DFT results

Formula, Symmetry, System, Method, Average volume per atom [A^3/atom], measured
ZnS, No. 156, +2% biaxial strain in the (10-10) plane, PBEsol, 19.7, unstrained ZnS (P63mc): volume 19.81 Å³/atom (diffraction)